Formula, Case, measured, Functional, Remark, Highest Γ-point phonon frequency [1/cm]
CaF2-type NiSi₂, at a pressure of 8 GPa, -, LDA, without LO-TO splitting, 362
CaO, at a pressure of 12 GPa, CaO (Fm-3m) at ambient pressure: highest zone-centre phonon 311 cm⁻¹, GGA-PBEsol, without LO-TO splitting, 336